formula	space group	system	functional	calculated minimum direct energy gap [eV]	expt.
NaScZn4N4	P2/m, monoclinic	-	PBE0	2.768	-
Bi2O2BrCl	Imma	sheet, 2 layers	PBE+D3(BJ)	2.851	-
(11-20) CdHgSeTe surface	R3m, rhombohedral	8.9 Å film	DFT-PBEsol	0.805	-
(11-20) wurtzite GaP surface	P6_3mc, hexagonal	3.8 Å film	HSE06@PBE	2.752	GaP (P63mc): band gap 2.19 eV (nanostructure, film, 10 K, photoluminescence excitation)
brookite (TiO2)	-	(010) facet, 13.8 Å film	DFT-HSE06	3.800	bulk TiO2 (brookite, Pbca): band gap 3.3 eV
(110) zinc-blende ZnS surface	F-43m, cubic	3.9 Å film	HSE06@PBE	3.942	bulk ZnS (sphalerite, F-43m): band gap 3.54 eV (298 K)
ordered W0.5Mo0.5Te2	Pmma, orthorhombic	atomically thin sheet, 2 layers	rev-vdW-DF2	0.983	-
HfPtS4	P2/m, monoclinic	atomically thin sheet, 1 layer	DFT (LDA)	0.999	-
(11-20) MgIn2HfO6 surface	P-3m1, trigonal	7.0 Å film	HSE06@PBE	3.371	-
InGa2P2As	Cm, monoclinic	-	HSE06@PBE	1.593	-
HfZrO4	P21	(100) surface, 5.0 Å film	DFT-PBE	3.465	-
(100) KAlF4 surface	I-4m2, tetragonal	7.3 Å film	PW91	6.451	-